Compound & Space group & Case & Method & Remark & ω_max(Γ) [1/cm] & experiment \\
\hline
Na₃WO₃F₃ & R3, no. 146 & +1.2% strain applied along the [0001] axis & PBEsol & without LO-TO splitting & 913 & - \\
Ag₂Cu₂Sn & I4mm, no. 107 & - & r²SCAN & without LO-TO splitting & 175 & - \\
MoSi2-type Ti₂Pd & - & under biaxial strain of -4.5% in the (100) plane & r²SCAN & without LO-TO splitting & 327 & - \\
KAg2AsCl6 & R-3 & - & PBEsol & without LO-TO splitting & 254 & - \\
Fe3Si & Fm-3m & -3.6% uniaxial strain along [110] & MACE-MPA-0 (machine-learned potential) & without LO-TO splitting & 319 & - \\
RbAgSc₂S₄ & P-6m2, no. 187 & - & r²SCAN & without LO-TO splitting & 371 & - \\
Ti₅Nb₃ & P4/mmm, no. 123 & - & PET-OMAD-S (machine-learned potential) & without LO-TO splitting & 230 & - \\
Mg₂Si₂P₃Bi & C2, no. 5 & - & r²SCAN+D4 & without LO-TO splitting & 470 & - \\
CoNi₂ & I4/mmm, no. 139 & under biaxial strain of -1% in the (001) plane & PBEsol & without LO-TO splitting & 292 & - \\
PtCo3 & Pm-3m & - & r²SCAN & without LO-TO splitting & 224 & - \\
BaNbP₂O₈ & C2/m, no. 12 & - & r²SCAN & without LO-TO splitting & 1182 & - \\
ordered Hg₀.₂Zn₀.₈Te & Imm2, no. 44 & - & PET-OMAD-S (machine-learned potential) & without LO-TO splitting & 188 & - \\
BaZrP₂ & R-3m, no. 166 & - & r²SCAN & without LO-TO splitting & 314 & - \\
zinc-blende HgSe & - & under biaxial strain of +2% in the (110) plane & PET-OMat-S (machine-learned potential) & without LO-TO splitting & 109 & unstrained HgSe (F-43m): highest zone-centre phonon = 133 cm⁻¹ (90 K, Raman scattering) \\
MnP-type NiSi & - & +2% strain applied along the [100] axis & SevenNet-l3i5 (machine-learned potential) & without LO-TO splitting & 356 & NiSi (Pnma): highest zone-centre phonon = 398 cm⁻¹ (film, Raman scattering at room temperature) \\
VRh & Pm-3m & on the lattice of VCo & PBEsol & without LO-TO splitting & 232 & - \\